When F3Pu (space group No. 194) (uniaxial strain ∥ [11-20]: +1.6%) is calculated with PET-OMat-S (machine-learned potential), the volume is 13.6 Å³/atom.

We ran SevenNet-l3i5 (machine-learned potential) on MoP2 (space group No. 205) and found that its volume is 17.6 Å³/atom.

When BInPSb (space group No. 156) is calculated with r2SCAN, the volume is 21.9 Å³/atom.

When SSeSn2Te2 (space group No. 5) (C2 ordering, 100% unlike pairs) is calculated with PBEsol, the volume is 31.0 Å³/atom.

We ran rev-vdW-DF2 on MnN2Se2 (space group P-3m1) and found that its volume is 20.6 Å³/atom.

When Sc3YN2 (space group P63/mmc) (at 4 GPa) is calculated with r2SCAN, the volume is 16.3 Å³/atom.

When AlIn2PSb2 (space group No. 22) is calculated with PBEsol, the volume is 23.3 Å³/atom.

We ran PBEsol on Al5CoCu2NiRu (space group No. 38) (uniaxial strain ∥ [001]: -3.6%) and found that its volume is 12.2 Å³/atom.

When Cr4Ru (space group No. 87) (under biaxial strain of -2% in the (100) plane) is calculated with MACE-MPA-0 (machine-learned potential), the volume is 11.9 Å³/atom.

We ran r2SCAN on CdCo2In2MgNi2 (space group No. 115) (remark: doubtful) and found that its volume is 14.9 Å³/atom.

We ran r2SCAN on GeSi5 (space group P2/c) (+1% biaxial strain in the (001) plane) and found that its volume is 20.8 Å³/atom.

When InGaAsSb (space group P3m1) is calculated with LDA, the volume is 27.6 Å³/atom.

When Co2Ge3Hf3Mo (space group No. 38) is calculated with HSE06, the volume is 15.6 Å³/atom.

We ran PBEsol on CuSb3Zr2 (space group No. 115) (under biaxial strain of -1% in the (001) plane) and found that its volume is 21.2 Å³/atom. In the lab, unstrained CuSb3Zr2 (P-4m2) shows a volume of 22.51 Å³/atom (diffraction).

We ran r2SCAN on ZnZrPd2 (space group P63/mmc) and found that its volume is 16.9 Å³/atom.

We ran PBEsol on AlN2Nb3 (space group No. 194) and found that its volume is 12.9 Å³/atom.

When Bi2Mg4O (space group No. 139) is calculated with PBEsol, the volume is 20.2 Å³/atom.

When Br6HfHg3Se2 (space group No. 14) is calculated with PBEsol, the volume is 29.6 Å³/atom.

When CdS2Se3Zn4 (space group No. 160) (under biaxial strain of +1.2% in the (0001) plane) is calculated with PET-OMat-S (machine-learned potential), the volume is 23.8 Å³/atom.

We ran PBEsol on cubic perovskite BaO3Zr (starting from the Pm-3m structure) and found that its volume is 14.6 Å³/atom. In experiments on BaO3Zr (Pm-3m), the volume is 14.73 Å³/atom (diffraction).

When Hg3MgS2Se2 (space group No. 35) is calculated with r2SCAN, the volume is 26.9 Å³/atom.

We ran PBEsol on LaSc3Se6 (space group No. 44) and found that its volume is 24.9 Å³/atom.

We ran PET-OMat-S (machine-learned potential) on FeNi2Rh5 (space group No. 139) and found that its volume is 12.9 Å³/atom.

When Ga2NSb (space group No. 156) (P = 5 GPa) is calculated with PET-OMat-S (machine-learned potential), the volume is 17.8 Å³/atom.

When Ga3In2P2Sb3 (space group No. 160) is calculated with r2SCAN, the volume is 27.7 Å³/atom.

When AuBiCa (space group No. 194) is calculated with r2SCAN, the volume is 27.4 Å³/atom. When AuBiCa (F-43m) is measured, the volume is 26.80 Å³/atom (diffraction).

When Au2Si (space group Fm-3m) is calculated with BLYP, the volume is 20.1 Å³/atom.

When AgPt7 (space group No. 166) is calculated with r2SCAN, the volume is 15.5 Å³/atom.

When Mo14NbTa (space group No. 65) is calculated with MACE-MPA-0 (machine-learned potential), the volume is 16.0 Å³/atom.

When Br3TlYb (space group No. 221) is calculated with WC, the volume is 34.8 Å³/atom.

We ran r2SCAN on Na2Hg2CaBi2 (space group R-3m) (-2% biaxial strain in the (0001) plane) and found that its volume is 29.4 Å³/atom.

We ran SevenNet-l3i5 (machine-learned potential) on Ge2Hf2Nb (space group No. 127) and found that its volume is 18.4 Å³/atom.